Computed values

compound  space group  method  bulk modulus K [GPa]  measured
AgGaSeS  No. 9  r2SCAN meta-GGA  61  -
AgCuSnTe3  P21/m  r2SCAN+rVV10  42  -
TiO₂  No. 10  r2SCAN meta-GGA  100  TiO2 (phase not stated): bulk modulus = 214 GPa (adiabatic)
ThSe  No. 225  DFT (PBEsol)  114  bulk modulus = 125 GPa (high-pressure X-ray diffraction)
Hg₅Te₄Se  No. 160  r2SCAN+rVV10  45  -
TiNbSi2Te2  P4mm  r2SCAN+rVV10  59  -
Fe₆As₄O₁₅  No. 2  r2SCAN meta-GGA  54  -
SrLaFeMoO₆  No. 4  r2SCAN meta-GGA  169  -
MgInSbSe  Pmn21  r2SCAN+rVV10  45  -
Cs₂Si₂Te₅  No. 198  r2SCAN+rVV10  11  -
Ba2LaZnTe2  P-3m1  r2SCAN meta-GGA  31  -
CaMn2N2  P-3m1  r2SCAN meta-GGA  115  -
Cs₄Te₃S₃  No. 1  r2SCAN+rVV10  16  -
ScNbC₂  No. 194  r2SCAN meta-GGA  231  -
CaCu₃Co₄O₁₂  No. 204  r2SCAN meta-GGA  231  -
NdCrOSeS  No. 12  r2SCAN meta-GGA  108  -